Simulation summary

Compound, Space group, experimental value, Functional, Remark, Theoretical bandgap [eV]
AgHg2InS4, I-42m, -, DFT (r2SCAN), -, 0.2
Ga2SiO5, P-1, -, hybrid DFT (HSE06), -, 5.6
GaSi4As, P212121, -, r²SCANh, -, 1.8
ScSbO4, Cmmm, -, hybrid DFT (HSE06), -, 3.5
TlBaMg3V3O12, Imma, -, an optimally tuned hybrid with spin-orbit coupling, -, 4.3
IrAl5As4Te2, P42/mmc, -, DFT (r2SCAN), -, 0.0
CdGaSbS, Pmn21, -, hybrid DFT (HSE06), -, 1.0
RhAsSe, Pbca, -, r²SCAN+rVV10, -, 0.8
tungsten dioxide, I4/m, -, hybrid DFT (HSE06), without spin-orbit coupling, 0.0
CaYTe2, P-3m1, -, vdW-DF-cx, -, 0.0
Ti3Ta7, P2/m, -, DFT-PBEsol, -, 0.0
Cs2Au3, R-3m, -, r²SCAN+rVV10, -, 0.0
Cd2ZnAlSi2As5S, P1, -, DFT (r2SCAN), -, 1.6
Ta2W2FeB4, C2/m, -, DFT (r2SCAN), -, 0.0
InAlO3, Pna21, -, hybrid DFT (HSE06), -, 4.0
CaGa2O4, Pna21, -, r²SCANh, -, 4.7
PoCO3, R3m, -, hybrid DFT (HSE06), -, 1.4
InSiSe3, R-3, -, G0W0 with spin-orbit coupling, -, 1.7
V2Os6C, P-3m1, -, hybrid DFT (HSE06), -, 0.0
SrThAs2, R-3m, -, DD-RSH-CAM with spin-orbit coupling, -, 0.5
LuW3C, P4/mmm, -, DFT (r2SCAN), -, 0.0
AsP3, R3, -, hybrid DFT (HSE06), -, 1.7
K2NaAlH6, Fm-3m, -, hybrid DFT (HSE06), -, 3.5
Cu3NiPd2O6, Pmmm, -, hybrid DFT (HSE06), -, 1.2
Li2GeS3, Cmc21, -, evGW0, -, 4.5
Sr4SbNSe, I4mm, -, hybrid DFT (HSE06), -, 1.6
Zn2PdO3, P-4m2, -, hybrid DFT (HSE06), -, 1.4
NaBiSe2, Fd-3m, -, hybrid DFT (HSE06), -, 2.0
RbBaSb, F-43m, -, hybrid DFT (HSE06), -, 2.2
molybdenum ditelluride, C2/m, "MoTe2 (2H, P63/mmc): band gap 0.88 eV (300 K, infrared measurement at ambient conditions)", r²SCAN+D4, -, 0.0
bismuth iodate sulfate, P21/c, -, DD-r²SCANH with spin-orbit coupling, -, 5.0
Sr3PbSeS3, P4/nmm, -, r²SCAN+rVV10, -, 1.3